{"formula": "CaAsSe3", "sg": "P1", "case": "S substituting for As (site 1 of 2), 1 in 6", "xc": "HSE06 hybrid DFT", "remark": "doubtful: it includes the strain energy of another functional's geometry", "substitution energy [eV]": 1.4}
{"formula": "TiS2", "sg": "I41/amd", "case": "Ru substituting for Ti, 1 in 8", "xc": "r2SCAN meta-GGA", "remark": "doubtful: the moment doesn't fit the electron count, so bands are partly filled on this k-mesh", "calculated HOMO-LUMO energy gap ΔEHL [eV]": 0.000}
{"formula": "As2 Hf3 Sb2 Zr1", "sg": "P3m1", "xc": "vdW-DF3-opt2", "DOS within ~0.4 eV of EF [states/eV per atom]": 0.305}
{"formula": "LaAu4Ga3", "sg": "P4/mmm", "case": "neutral Ga-on-Au antisite, 32-atom cell, from the pure elements", "xc": "GGA-PBEsol", "defect formation energy [eV]": 0.1}
{"formula": "Al3 Cu1 Ni2 (110)", "sg": "P4/mmm", "case": "8.2 Å film", "xc": "HSE03", "remark": "doubtful", "DOS within ~0.2 eV of EF [states/eV per atom]": 0.306}
{"formula": "Co3 Ge1 Ni1 Si3 Ti2", "sg": "P1", "xc": "r2SCAN meta-GGA", "D_calc [g/cc]": 6.302, "average nearest-neighbor distance [Å]": 2.315, "unit-cell edge length a [Å]": 5.125, "cell parameter along the b axis [Å]": 5.126, "cell parameter along the c axis [Å]": 5.525, "average bond length from Si to its 5 closest atoms [Å]": 2.229}
{"formula": "Zn3Ga2Si3N8", "sg": "Cmm2", "case": "Sb substituting for Zn (4-fold site), 1 in 6", "xc": "r2SCAN+D3(BJ)-ATM", "remark": "doubtful: the run may have ended in a false, metastable or unconverged electronic or spin state", "net μ_spin per cell [μB]": 0.000, "largest on-site spin moment [μB]": 0.000}
{"formula": "Nb3SnS6", "sg": "P6322", "xc": "r2SCAN meta-GGA", "unit-cell edge length a [Å]": 5.831, "cell parameter along the c axis [Å]": 14.46, "experiment": "a = 5.778, c = 14.394 Å (single crystal, single-crystal X-ray diffraction)"}
{"formula": "Nb1 Rh1 Ru1 Sc1", "sg": "F-43m", "xc": "r2SCAN+D3(BJ)-ATM", "E_f [eV/atom]": -0.6}
{"formula": "Al5 Ga3 P2 Sb6", "sg": "Pm", "xc": "r2SCAN meta-GGA", "mixing enthalpy with respect to R3m Ga4PSb3 and R3m Al4PSb3 [meV/atom]": 10.32}
{"formula": "Cr1 La2 O6", "sg": "C2/c", "xc": "SOGGA", "calculated widest band gap in the vicinity of the Fermi level [eV]": 2.307, "calculated HOMO-LUMO energy gap ΔEHL [eV]": 2.307, "experiment": "band gap 2.39 eV (powder, diffuse reflectance absorption edge)"}
{"formula": "Al2 Ga1 In1 S4 Se2", "sg": "Cm", "xc": "MACE-MPA-0+D3(BJ) (machine-learned potential)", "bulk modulus B [GPa]": 30}
{"formula": "In2 Na2 S6 Si1", "sg": "Cc", "case": "Al incorporated on the Si sublattice (AlSi), 1 in 4", "xc": "GGA-PBEsol", "net μ_spin per cell [μB]": 1, "largest on-site spin moment [μB]": 0.244}
{"formula": "antiperovskite tetracobalt nitride", "case": "C incorporated on the N sublattice (CN), 1 in 8", "xc": "rMS-RPBEl", "DOS within ~0.4 eV of EF [states/eV per atom]": 0.919, "degree of spin polarisation around EF [%]": -69.92, "net μ_spin per cell [μB]": 51.23, "largest on-site spin moment [μB]": 2.054}
{"formula": "Nb1 O5 Ta1", "sg": "C2", "case": "neutral Nb-site vacancy (VNb), 28-atom cell", "xc": "vdW-DF", "net μ_spin per cell [μB]": 1, "largest on-site spin moment [μB]": 0.490}
{"formula": "h-yttrium indate", "case": "Pd incorporated on the In sublattice (PdIn), 1 in 6", "xc": "GGA-PBEsol", "net μ_spin per cell [μB]": 1, "largest on-site spin moment [μB]": 0.495}